First-principles data

Calculations on In2Al2SbAs3 (P3m1) with r2SCANh yield a calculated electronic band gap of 1.0 eV.
Calculations on C₃Si (Pmma, orthorhombic) (+4.5% biaxial strain in (001), no Poisson relaxation) with GGA-PBEsol yield a calculated electronic band gap of 0.5 eV.
With r²SCAN, we obtain for PdCo₂Pt₅Ni₂ (P2/m, monoclinic) a calculated electronic band gap of 0.0 eV.
Calculations on Al₃N₂As (I4̄m2, tetragonal) (+1.5% biaxial strain parallel to (001)) with TM yield a calculated electronic band gap of 0.0 eV.
Calculations on Sn₅Ge₃O₈ (P4mm, tetragonal) with LAK yield a calculated electronic band gap of 0.7 eV.
With evGW@r2SCAN, we obtain for MgBeMn2Te4 (Cm) (+4.5% uniaxial strain along [010]) a calculated electronic band gap of 3.6 eV.
Calculations on 4Hb-TaSe₂ (P6₃/mmc, hexagonal) (-2.4% biaxial strain parallel to (101̄0)) with rev-vdW-DF2 yield a calculated electronic band gap of 0.0 eV. As measured, unstrained TaSe2 (2H, P63/mmc) has a band gap of 0 eV (a metal, no gap).
With GGA-PBEsol, we obtain for SrRh2Se6 (P-31m) a calculated electronic band gap of 0.0 eV.
With HSE06, we obtain for SrCuSF (P4/nmm, tetragonal) a calculated electronic band gap of 3.1 eV. In the lab, it shows a band gap of 3.1 eV.
With r²SCAN, we obtain for BeCdHgS₃ (P3m1, trigonal) a calculated electronic band gap of 1.2 eV.
Calculations on Si₅GeSn₄ (R3m, rhombohedral) with GGA-PBEsol yield a calculated electronic band gap of 0.0 eV.
Calculations on Ba₂PbMoO₆ (I4/m, tetragonal) with HSE06 yield a calculated electronic band gap of 2.4 eV.